DFT results

In4Se3S (P3m1), +0.75% (0001) biaxial strain; PBE+D3(BJ); cell parameter a 4.013 Å; lattice constant c 16.47 Å; calculated density 5.264 g/cc; mean distance to the closest neighbouring atom 2.630 Å; shortest center-to-vertex distance in the Se coordination polyhedron 2.650 Å; maximum distance from Se to its first-shell neighbors 2.654 Å
LuTaO4 (P2/c), -3% (001) biaxial strain; GGA-PBE; cell parameter a 4.856 Å; unit-cell parameter b 5.582 Å; lattice constant c 5.343 Å; calculated density 9.660 g/cc; mean distance to the closest neighbouring atom 1.970 Å; shortest center-to-vertex distance in the Lu coordination polyhedron 2.185 Å; vs measured: LuTaO4 (M'-type fergusonite, P2/a, P2/c): a = 5.237, b = 5.424, c = 5.058 Å (ceramic, P2/a setting, powder XRD, on the paper's own axes); unstrained LuTaO4 (phase not stated): density 9.75 g/cm³
RbC8 (P6/mmm), -1.5% (0001) biaxial strain; GGA-PBE; cell parameter a 4.898 Å; calculated density 2.418 g/cc; mean distance to the closest neighbouring atom 1.625 Å
TaNbN2 (Amm2); GGA-PBEsol; cell parameter a 5.731 Å; unit-cell parameter b 2.930 Å; lattice constant c 15.22 Å; calculated density 11.77 g/cc; mean distance to the closest neighbouring atom 2.210 Å
RbMoRuAs2 (I-4m2); GGA-PBE; cell parameter a 3.892 Å; lattice constant c 15.50 Å; calculated density 6.116 g/cc; mean distance to the closest neighbouring atom 2.743 Å; shortest center-to-vertex distance in the Rb coordination polyhedron 3.548 Å; maximum distance from Rb to its first-shell neighbors 4.336 Å
Na2SnPbI6 (P4/m); GGA-PBE; cell parameter a 8.586 Å; lattice constant c 6.189 Å; calculated density 4.124 g/cc; mean distance to the closest neighbouring atom 3.246 Å
MgCdCo4O6 (P3m1), +1.5% (0001) biaxial strain; GGA-PBE; cell parameter a 3.342 Å; lattice constant c 15.93 Å; calculated density 5.048 g/cc; mean distance to the closest neighbouring atom 1.990 Å; shortest center-to-vertex distance in the Cd coordination polyhedron 2.195 Å; maximum distance from Cd to its first-shell neighbors 2.263 Å
HfTi4C2N3 (R3m); r²SCAN; cell parameter a 3.077 Å; lattice constant c 37.47 Å; calculated density 7.070 g/cc; mean distance to the closest neighbouring atom 2.154 Å; shortest center-to-vertex distance in the Ti coordination polyhedron 2.127 Å; maximum distance from Ti to its first-shell neighbors 2.191 Å
rhombohedral perovskite LaGaO3, +0.75% (0001) biaxial strain; GGA-PBEsol; cell parameter a 5.568 Å; lattice constant c 13.21 Å; calculated density 7.211 g/cc; mean distance to the closest neighbouring atom 2.069 Å; shortest center-to-vertex distance in the La coordination polyhedron 2.405 Å; maximum distance from La to its first-shell neighbors 2.405 Å; vs measured: unstrained LaGaO3 (high-temperature, LaAlO3 type, R-3c): a = 5.579, c = 13.54 Å (high-temperature phase, hexagonal axes); unstrained LaGaO3 (perovskite, Pnma): density 7.208 g/cm³ (from unit-cell volume)
CuFeAsO4 (Pnma); PBE+U; cell parameter a 10.99 Å; unit-cell parameter b 6.203 Å; lattice constant c 5.126 Å
AuO2F6 (P-1), -3% uniaxial strain parallel to [100]; r²SCAN+D3(BJ); cell parameter a 4.578 Å; unit-cell parameter b 4.985 Å; lattice constant c 5.136 Å; calculated density 5.114 g/cc; mean distance to the closest neighbouring atom 1.751 Å; shortest center-to-vertex distance in the Au coordination polyhedron 1.915 Å; vs measured: AuO2F6 (P-1): a = 4.935, b = 4.98, c = 5.013 Å (single crystal, 151 K, single-crystal X-ray diffraction, on the paper's own axes)
RuCo2Ni2Si10 (R-3m); GGA-PBE; cell parameter a 3.802 Å; lattice constant c 48.27 Å; calculated density 5.088 g/cc; mean distance to the closest neighbouring atom 2.313 Å; shortest center-to-vertex distance in the Ni coordination polyhedron 2.317 Å; maximum distance from Ni to its first-shell neighbors 2.412 Å